1. silver aluminium oxide (AgAlO₂) in R3m, #160, pressure: 1.5 GPa: LDA volume 10 Å³ per atom [observed: AgAlO2 (P63/mmc) at ambient pressure: volume 11.09 Å³/atom (diffraction)]